First-principles data

tetragonal CeC2 by r2SCAN => volume 15.5 Å³/atom; vs experiment: volume 16.21 Å³/atom (diffraction)
Mg0.75Zn0.25SiN2 (Pna21), random alloy by r2SCAN => volume 10.5 Å³/atom
Mo0.65Mn0.35Te2 (P63/mmc), random alloy by r²SCAN+rVV10 => volume 26.1 Å³/atom
VFe2Si (Fm-3m) by r2SCAN => volume 11.2 Å³/atom; vs experiment: volume 11.15 Å³/atom (diffraction)
InxV1−xN (x = 0.75) (P63mc), random alloy by r2SCAN => volume 14.6 Å³/atom
CdSr2I6 (P-31m) by r²SCAN+rVV10 => volume 42.5 Å³/atom
Sc0.5Zr0.5Ni2Sn (Fm-3m), random alloy by r2SCAN => volume 15.2 Å³/atom
IrSr3Ba (Pmn21) by r²SCAN+rVV10 => volume 45.2 Å³/atom